At the LDA level, Al6N2As3Sb (P3m1) (on the lattice of Ga6N2As3Sb) shows a calculated E_gap of 0.00 eV.

At the LAK level, Zn5CdS6 (R3m, rhombohedral) shows a calculated E_gap of 2.66 eV.

According to HSE06@PBE, Zn4S3Se (P3m1, trigonal) has a calculated E_gap of 2.73 eV.

At the HSE06@PBE level, Y2GeSiO7 (Cm, monoclinic) (-1% uniaxial strain along [001]) shows a calculated E_gap of 6.16 eV.

According to HSE06@PBE, TaAlO4 (Cmmm, orthorhombic) (+1% biaxial strain in the (100) plane) has a calculated E_gap of 3.81 eV.

At the PBE0 level, YCs3Br6 (Fm-3m, cubic) (at 1.5 GPa) shows a calculated E_gap of 6.13 eV.

According to r²SCAN, Co8NbTa2Ti (R3m, rhombohedral) has a calculated E_gap of 0.00 eV.

According to PBEsol, AuIn3 (Fm-3m, cubic) has a calculated E_gap of 0.00 eV.

At the HSE06@PBE level, SnSi4 (Cm, monoclinic) (remark: doubtful: the k-points may have missed a band edge, or a crossing of bands) shows a calculated E_gap of 0.80 eV.

At the LDA+SOC level, SnMoTe4 (P3m1, trigonal) shows a calculated E_gap of 0.00 eV.

At the r²SCAN+rVV10 level, CaSc2ZrO6 (P4/mmm) shows a calculated E_gap of 1.75 eV.

At the PBE level, GaInY2O6 (P-6m2, hexagonal) (+1.2% shear strain between [11-20] and [0001]) shows a calculated E_gap of 2.17 eV.

At the HSE06@PBE level, Sn2SSe3 (C2/m, monoclinic) (+2% biaxial strain in the (100) plane) shows a calculated E_gap of 0.92 eV.

According to HSE06@PBE, Zn2SSe (P3m1, trigonal) has a calculated E_gap of 2.48 eV.

According to HSEsol, SnSrS3 (Pnma, orthorhombic) (+3% uniaxial strain along [100]) has a calculated E_gap of 1.61 eV.

According to PBE0@PBE, a sheet of AgBP2S6 (+0.75% biaxial strain in its plane) has a calculated E_gap of 3.01 eV.

According to PBEsol, K2TeCl6 (Fm-3m, cubic) (at 1 GPa) has a calculated E_gap of 2.24 eV.

At the HSEsol level, MnFe2Al (I4/mmm) shows a calculated E_gap of 0.00 eV.

According to PBE, trigonal Te (P3121) (+2% biaxial strain in the (0001) plane, other dimensions held) has a calculated E_gap of 0.26 eV. As measured, unstrained Te (P3121) has a band gap of 0.34 eV (crystalline Te).

At the PBEsol level, Zn2Cd2STe3 (Pm, monoclinic) (on the lattice of Hg2Zn2STe3) shows a calculated E_gap of 0.00 eV.

According to PBE, Sn3Bi2 (P-3m1) (on the lattice of Pb3Bi2) has a calculated E_gap of 0.00 eV.

According to HSE06@PBE, ZnCdS2 (P3m1, trigonal) has a calculated E_gap of 2.42 eV.

According to PBE+D3(BJ), Zn2NaGe2 (I4/mmm, tetragonal) (+2% uniaxial strain along [001], other dimensions held) has a calculated E_gap of 0.00 eV.

According to PBE+D3(BJ), ZnB2I8 (P-3m1, trigonal) has a calculated E_gap of 0.39 eV.

At the LDA level, HfZr2TiO8 (Pm) (-2.25% biaxial strain in the (100) plane) shows a calculated E_gap of 3.12 eV.

According to HSE06@PBE, Cd2SeTe (P3m1) has a calculated E_gap of 0.83 eV.

At the HSE06@PBE level, PbCsBr2I (Amm2, orthorhombic) shows a calculated E_gap of 2.10 eV.

According to PBE, CoNiRu (Imm2, orthorhombic) has a calculated E_gap of 0.00 eV.

According to LDA, BiAlPb2O6 (P4/mmm, tetragonal) (on the lattice of Pb2AlTaO6) has a calculated E_gap of 0.00 eV.

At the PBEsol+U level, Sr2ZrSnO6 (Fm-3m) shows a calculated E_gap of 4.01 eV.

According to revPBE, GaLiS2 (Cm, monoclinic) has a calculated E_gap of 0.81 eV. Experimentally, GaLiS2 (Pna21) has an optical gap of 4.02 eV (at 80 K, from a Tauc plot of absorption, on a single crystal).

At the PBE level, CrTiHf2N4 (P2/m, monoclinic) shows a calculated E_gap of 0.00 eV.